Simulation summary

With r²SCANh+SOC, we obtain for barium triselenide (BaSe3) (space group Pc) (remark: doubtful: it relaxed to a cell whose proportions differ from the given one's by over 8%) a computed Eg of 1.48 eV. In the lab, BaSe3 (P-421m) shows a band gap of 1.6 eV (powder, optical absorption edge). With r²SCAN, we obtain for ordered Cd0.25Zn0.75S0.75Se0.25 (space group R3m) a heat of formation of -0.89 eV/atom. Calculations on SnIn2Ag (space group Cm) with HSE (remark: doubtful) yield a mean density of states in a window of roughly ±0.2 eV centred on EF of 0.423 states/eV per atom. With PBEsol+D3(BJ), we obtain for ordered GaTe0.5S0.5 (space group P6_3mc) (under biaxial strain of +2.4% in the (0001) plane) a computed Eg of 0.34 eV. With r²SCAN, we obtain for ordered K0.5Li0.5CuBr2 (space group I222) an atomic volume of 27.8 Å3/atom. Calculations on RaB2H6 (space group R3m) with GGA-PBEsol yield an effective mass of electrons of 0.92 m_0. With PET-OMAD-S (machine-learned potential), we obtain for Al4Ni3Fe (space group P4/mmm) (under biaxial strain of +2.4% in the (100) plane) (remark: without LO-TO splitting) a highest Γ-point phonon frequency of 364 cm⁻¹. Calculations on Y2OSeF2 (space group R-3m) with r²SCAN+rVV10 yield a heat of formation of -3.77 eV/atom. With mBEEF, we obtain for zinc-blende boron monophosphide (space group F-43m) (+3% [110]/[001] shear strain) a strain energy per atom of 6.622 meV atom⁻¹ and a shearing stress of 6.142 GPa. With GGA-PBEsol, we obtain for SnPbSe2 (space group R3m) a lowest q = 0 optical phonon frequency ν_opt (minus sign if imaginary) of 52.40 cm⁻¹. Calculations on Sc4C2SbTe (space group P-6m2) with r²SCAN yield a mean density of states in a window of roughly ±0.2 eV centred on EF of 0.285 states/eV per atom. With r²SCAN, we obtain for Cd2MgBeTe3Se (space group Cm) a Te–neighbour distance averaged over the 4 closest atoms of 2.726 angstrom and a Se–neighbour distance averaged over the 4 closest atoms of 2.578 angstrom.